DFT results

At the PBE level, double perovskite Cs2NaLaCl6 shows a K0 of 17 GPa. At the PBE+D3 level, MgZn3O4 (space group Pm, monoclinic) (shear strain of +1.5% between the [100] and [001] directions) shows a theoretical Eg^dir of 1.265 eV. In the lab, MgZn3O4 (alloy, P63mc) shows a band gap of 3.83 eV (film, optical absorption). According to r2SCAN, LiTi2Cr6O13 (space group R-3, rhombohedral) has a largest on-site spin moment of 3.040 Bohr magnetons. According to PBEsol, Mg2Al5 (space group I4/mmm, tetragonal) (+1.2% strain applied along the [110] axis) has an average transverse strain of -0.337 %. According to PBEsol, Ru3NiSi8 (space group Cmmm) has a mass density of 5.657 g/cm³, a mean nearest-neighbour (NN) spacing of 2.365 Å and a Ru-site bond length averaged over the 8 nearest neighbours of 2.435 Å. At the PBE+D3(BJ) level, SnCuO2 (space group P4mm, tetragonal) shows a softest optical mode frequency at q = 0 (negative if unstable) of 148.8 cm⁻¹. According to HSE06@PBE, Al4P3As (space group Pm, monoclinic) has a theoretical electronic band gap of 2.47 eV. According to PW91, hexagonal GaP (+1.6% strain applied along the [11-20] axis) has a CBM effective mass of 0.18 m_e. Experimentally, GaP (F-43m) has an electron mass of 0.25 m_e (n-type, cyclotron mass, B along [100], pulsed-field cyclotron resonance).